Cs<sub>2</sub>SnI<sub>6</sub> double perovskite
functional: HSE06@PBE
calculated smallest direct gap: 0.964 eV

Cd3MgZn2O6 [P31m], -0.5% uniaxial strain along [11-20]
functional: PBE0@PBE
calculated smallest direct gap: 2.467 eV

demicheleite-(Br) (BiSBr), under biaxial strain of +2% in the (010) plane
functional: revPBE+D3(BJ)
calculated smallest direct gap: 2.094 eV
lab value: BiSBr (Pnma): smallest direct gap = 2.03 eV (film, photothermal deflection spectroscopy)

BaAg<sub>2</sub>S<sub>2</sub> [P-3m1, No. 164], +3% biaxial strain parallel to (10-10), zero out-of-plane strain
functional: HSE06@PBE
calculated smallest direct gap: 1.824 eV

CdTiPAs [R3m]
functional: GW (G₀W₀@PBE)
calculated smallest direct gap: 1.877 eV

Si<sub>2</sub>O<sub>3</sub>H<sub>2</sub> [R-3, No. 148], +1.2% uniaxial deformation along [0001]
functional: HSE06@PBE
calculated smallest direct gap: 8.279 eV

tetragonal BaTiO<sub>3</sub> [P4mm, No. 99], +2.4% uniaxial deformation along [001]
functional: revPBE
calculated smallest direct gap: 2.508 eV
lab value: unstrained BaTiO3 (tetragonal, P4mm): smallest direct gap = 3.05 eV (single crystal, 298 K, from k^2 extrapolation, optical absorption edge)

RbAgI<sub>2</sub> [P-3m1, No. 164], in the RbAgBr<sub>2</sub> lattice
functional: HSE06+D3(BJ)
calculated smallest direct gap: 3.829 eV

Na2AlInSi4O12 [C2], +2.4% biaxial strain in the (001) plane
functional: PBE0@PBE
calculated smallest direct gap: 6.672 eV

BaSrCdAs2 [P3m1]
functional: HSE06+D3(BJ)
calculated smallest direct gap: 0.322 eV

SrPbTi<sub>2</sub>O<sub>6</sub> [P4/mmm, No. 123]
functional: HSE06
calculated smallest direct gap: 3.398 eV

TiO<sub>2</sub> [P4<sub>2</sub>/nmc, No. 137], in the HfO<sub>2</sub> lattice
functional: GW (G₀W₀@LDA)
calculated smallest direct gap: 3.265 eV
lab value: unstrained TiO2 (anatase, I41/amd): smallest direct gap = 3.5 eV